Computed values

HSE06 gives a Ti substitutional on Ta (Ti_Ta) (5-fold site) in KTaO3 (C2/m, #12) (with 12.5% titanium) a calculated widest DOS gap near the Fermi level EF of 4.061 eV, a calculated E_LUMO − E_HOMO of 0.954 eV, a total magnetic moment per cell of 1 Bohr magnetons and a largest single-site spin moment (m_max) of 0.308 Bohr magnetons. When undoped KTaO3 (perovskite, Pm-3m) is measured, the band gap is 3.5 eV.
r²SCAN predicts that AgZnGaTe3 (Cm) has a calculated widest DOS gap near the Fermi level EF of 0.475 eV and a calculated E_LUMO − E_HOMO of 0.475 eV.
DD-PBE0 predicts that an As substitutional on N (As_N) in La4NS3Cl3 (P63mc, #186) (site fraction 1/4) has a calculated widest DOS gap near the Fermi level EF of 3.398 eV and a calculated E_LUMO − E_HOMO of 3.398 eV.
r2SCAN+D3(BJ)-ATM predicts that ZrSiO4 (I41/amd, #141) has a calculated widest DOS gap near the Fermi level EF of 5.266 eV and a calculated E_LUMO − E_HOMO of 5.266 eV. Experimentally, it has a band gap of 7.1 eV (estimate from synchrotron-excited luminescence spectra).
HSE06 gives a neutral O vacancy (V_O) (site 4 of 10) in K2Cr3O10 (P21/c, #14) (60-site supercell) (remark: doubtful) a calculated widest DOS gap near the Fermi level EF of 1.805 eV.
HSE06 gives antifluorite Mg2Ge (Fm-3m) a calculated widest DOS gap near the Fermi level EF of 0.518 eV and a calculated E_LUMO − E_HOMO of 0.518 eV. In experiments on Mg2Ge (Fm-3m), the band gap is 0.54 eV (antifluorite, 298 K, indirect).
HSE06 gives neutral S on the Pb site (S_Pb) (site 1 of 7) in Pb7SSe2Te4 (P1, #1) (28-site supercell) a calculated widest DOS gap near the Fermi level EF of 0.841 eV and a calculated E_LUMO − E_HOMO of 0.841 eV.
evGW0@r2SCAN gives InGaAl4Sb6 (Pm) a calculated widest DOS gap near the Fermi level EF of 1.437 eV and a calculated E_LUMO − E_HOMO of 1.437 eV.
PBEsol gives La2C2N4O (C2/c, #15) a calculated widest DOS gap near the Fermi level EF of 3.206 eV and a calculated E_LUMO − E_HOMO of 3.206 eV.
N12 gives PbCd3Se2Te2 (Cm, #8) a calculated widest DOS gap near the Fermi level EF of 0.858 eV and a calculated E_LUMO − E_HOMO of 0.858 eV.
mTASK predicts that AgCd2GaTe4 (I-42m, #121) has a calculated widest DOS gap near the Fermi level EF of 1.534 eV and a calculated E_LUMO − E_HOMO of 1.534 eV.
DD-RSH-CAM predicts that neutral S on the Br site (S_Br) in AlSBr (C2/m, #12) (36-site supercell) has a calculated widest DOS gap near the Fermi level EF of 3.497 eV, a calculated E_LUMO − E_HOMO of 1.312 eV, a total magnetic moment per cell of 1 Bohr magnetons and a largest single-site spin moment (m_max) of 0.567 Bohr magnetons.
HISS predicts that Sr2ScRuO6 (R-3, #148) (remark: not the ground state) has a calculated widest DOS gap near the Fermi level EF of 2.929 eV, a calculated E_LUMO − E_HOMO of 2.929 eV and a largest single-site spin moment (m_max) of 1.935 Bohr magnetons. Experiment gives Sr2ScRuO6 (P21/c) an ordered moment of 1.97 μB (for Ru, 3 K, neutron powder diffraction).
HSE06 gives a neutral Cl vacancy in PbFCl-type CaHCl (P4/nmm) (48-atom cell) a calculated widest DOS gap near the Fermi level EF of 3.260 eV, a calculated E_LUMO − E_HOMO of 1.339 eV, a total magnetic moment per cell of 1 Bohr magnetons and a largest single-site spin moment (m_max) of 0.026 Bohr magnetons.
DSH predicts that a Ge substitutional on Si (Ge_Si) in ilmenite-type ZnSiO3 (R-3, #148) (with 25% germanium) has a calculated widest DOS gap near the Fermi level EF of 7.107 eV and a calculated E_LUMO − E_HOMO of 7.107 eV.
GW (G₀W₀@r2SCAN) gives O substituting for S in Ca2SCl2 (R-3m) (1 in 7) a calculated widest DOS gap near the Fermi level EF of 6.298 eV and a calculated E_LUMO − E_HOMO of 6.298 eV.
HSE06 gives an Ag substitutional on Pb (Ag_Pb) in a sheet of PbI2 (site fraction 1/12) (remark: doubtful: the run may have ended in a false, metastable or unconverged electronic or spin state) a calculated widest DOS gap near the Fermi level EF of 2.525 eV, a calculated E_LUMO − E_HOMO of 0.734 eV and a largest single-site spin moment (m_max) of 0.178 Bohr magnetons.
r2SCANh gives thortveitite-type Sc2Ge2O7 a calculated widest DOS gap near the Fermi level EF of 6.099 eV and a calculated E_LUMO − E_HOMO of 6.099 eV.
r2SCAN0 gives a Ru substitutional on Ti (Ru_Ti) in geikielite (MgTiO3) (R-3, #148) (site fraction 1/14) (remark: doubtful) a calculated widest DOS gap near the Fermi level EF of 3.370 eV. Measurements on undoped MgTiO3 (R-3) find a band gap of 3.7 eV (298 K).
DD-r2SCANH predicts that FrOsF6 (R-3, #148) has a calculated widest DOS gap near the Fermi level EF of 7.155 eV, a calculated E_LUMO − E_HOMO of 7.155 eV and a largest single-site spin moment (m_max) of 1.845 Bohr magnetons.
HSE12 gives a N substitutional on O (N_O) in Cd2OS (P3m1, #156) (with 11.1% nitrogen) a calculated widest DOS gap near the Fermi level EF of 0.481 eV and a largest single-site spin moment (m_max) of 0.086 Bohr magnetons.
r²SCAN gives a Be substitutional on Ga (Be_Ga) in In2Ga2PAs3 (P-4m2, #115) (site fraction 1/8) a calculated widest DOS gap near the Fermi level EF of 0.724 eV and a calculated E_LUMO − E_HOMO of 0.000 eV.
PBEsol predicts that a P substitutional on S (P_S) (site 1 of 2) in a sheet of Zr3S5Te (site fraction 1/20) has a calculated widest DOS gap near the Fermi level EF of 0.535 eV and a calculated E_LUMO − E_HOMO of 0.000 eV.
PBEsol+D3(BJ) predicts that an Al substitutional on Sn (Al_Sn) (site 2 of 5) in Sn7ZnO8 (Amm2, #38) (site fraction 1/14) has a calculated widest DOS gap near the Fermi level EF of 0.383 eV and a calculated E_LUMO − E_HOMO of 0.000 eV.
PBEsol predicts that a neutral Cu interstitial (Cu_i) in BaSrTe2 (R-3m, #166) (28-site supercell) has a calculated widest DOS gap near the Fermi level EF of 1.363 eV and a calculated E_LUMO − E_HOMO of 0.000 eV.
vdW-DF2 predicts that a neutral S vacancy in WSSe (Pnma) (24-atom cell) has a calculated widest DOS gap near the Fermi level EF of 0.467 eV and a calculated E_LUMO − E_HOMO of 0.467 eV. Experiment gives WSSe (P3m1) an optical gap of 1.89 eV (film, 1 layer, 4 K, reflectance contrast and photoluminescence).
B1WC gives M'-type YTaO4 a calculated widest DOS gap near the Fermi level EF of 5.560 eV and a calculated E_LUMO − E_HOMO of 5.560 eV. Measurements on YTaO4 (P2/c) find a band gap of 5.1 eV (powder, absorption edge and luminescence excitation).
r²SCAN gives an As substitutional on Se (As_Se) in ScAgSe2 (P-421m, #113) (site fraction 1/16) a calculated widest DOS gap near the Fermi level EF of 0.714 eV and a calculated E_LUMO − E_HOMO of 0.000 eV.
HSE06 gives a Bi substitutional on S (Bi_S) (site 4 of 4) in Ag2ZnSiS4 (Pc, #7) (site fraction 1/16) a calculated widest DOS gap near the Fermi level EF of 1.105 eV, a calculated E_LUMO − E_HOMO of 1.105 eV, a total magnetic moment per cell of 1 Bohr magnetons and a largest single-site spin moment (m_max) of 0.250 Bohr magnetons. Experiment gives undoped Ag2ZnSiS4 (Pc) an optical gap of 3.28 eV (at an unstated temperature, by diffuse reflectance spectroscopy).
DD-RSH-CAM gives Na3GaF6 (R-3, #148) a calculated widest DOS gap near the Fermi level EF of 13.68 eV and a calculated E_LUMO − E_HOMO of 13.68 eV.
PBE0 gives a Sb substitutional on Si (Sb_Si) in Gd2Si2O7 (C2/m, #12) (site fraction 1/6) (remark: doubtful) a calculated widest DOS gap near the Fermi level EF of 2.671 eV.
HSE06 predicts that a Ba substitutional on Cs (Ba_Cs) in CsCl2 (I4/mmm, #139) (site fraction 1/10) has a calculated widest DOS gap near the Fermi level EF of 2.307 eV, a calculated E_LUMO − E_HOMO of 2.307 eV, a total magnetic moment per cell of 1 Bohr magnetons and a largest single-site spin moment (m_max) of 0.456 Bohr magnetons.